DFT results

compound & space group & expt. & method & V/N [A^3/atom] \\
\hline
ScRuRhGe & F$\bar{4}$3m & - & DFT-r2SCAN & 15 \\
V$_{4}$Ge$_{2}$CN & P$\bar{3}$m1 & - & DFT-r2SCAN & 12 \\
LiPd$_{6}$Bi & P4/mmm & - & DFT-r2SCAN & 16 \\
C14H12CuN8S2 & C2/c & - & r2SCAN+rVV10 & 11 \\
Cs2La2CeSe6 & C2/m & - & r2SCAN+rVV10 & 38 \\
Y$_{5}$Si$_{3}$H & P6$_{3}$/mcm & - & DFT-r2SCAN & 22 \\
RuH$_{2}$Cl$_{6}$ & C2/c & - & r2SCAN+rVV10 & 22 \\
Sr$_{2}$Ga$_{3}$ & Cmcm & - & DFT-r2SCAN & 28 \\
Ca$_{3}$Pd$_{3}$In & Cmcm & - & DFT-r2SCAN & 23 \\
AlAsS$_{4}$ & P222 & - & r2SCAN+rVV10 & 26 \\
calcium manganese pyrophosphate & P-1 & volume 11.81 Å³/atom (diffraction) & r2SCAN+U & 12 \\
RbAgHfSeS$_{2}$ & P2$_{1}$/m & - & r2SCAN+rVV10 & 24 \\